{"compound": "Cs2Al2O(PO4)2", "space_group": "P-1", "method": "diffusion Monte Carlo on cohesion (with LDA's fixed nodes, against r2SCAN)", "diffusion Monte Carlo correction to the cohesive energy [eV atom⁻¹]": 0.00}
{"compound": "Si2BP", "space_group": "I-42d", "method": "HSE", "calculated energy band gap [eV]": 0.9}
{"compound": "Fe2TcGa", "space_group": "I4/mmm", "method": "r²SCAN", "magnetic moment per atom [μB per atom]": 0.0}
{"compound": "Sm2CoGa8", "space_group": "P4/mmm", "method": "r²SCAN", "average volume per atom [Å³ per atom]": 18}
{"compound": "NdFeAl4", "space_group": "Pmma", "system": "no spin", "method": "r²SCAN", "average volume per atom [Å³ per atom]": 18}
{"compound": "Ni3Cu2Ga", "space_group": "P4/mmm", "method": "r²SCAN", "average volume per atom [Å³ per atom]": 11}
{"compound": "Fe7Al12", "space_group": "P-1", "method": "GGA-PBEsol", "mass density [g/cm^3]": 4.77, "formation energy ΔE_cp relative to the most competing phases [meV/atom]": 45, "D(E_F) [per eV per atom]": 0.61}
{"compound": "orthorhombic magnesium silicon nitride", "method": "derived from diffusion Monte Carlo on cohesion (with LDA's fixed nodes) and from the RPA on formation and cohesion (on r2SCAN's orbitals)", "RPA underestimation of the cohesive energy [eV atom⁻¹]": 0.18}
{"compound": "Tl3S2", "space_group": "Pm", "method": "evGW0", "calculated energy band gap [eV]": 0.7}
{"compound": "La4Zn2O", "space_group": "I4/mmm", "method": "the RPA on the bulk modulus (on r2SCAN's orbitals)", "B_RPA [GPa]": 61}
{"compound": "SmGa2", "space_group": "P6/mmm", "lab value": "volume 21.66 Å³/atom (diffraction)", "method": "r²SCAN", "average volume per atom [Å³ per atom]": 22}
{"compound": "silver hexafluoroarsenate", "space_group": "Fm-3m", "system": "(100) facet", "method": "r²SCAN", "surface energy per unit area [J m-2]": 0.1}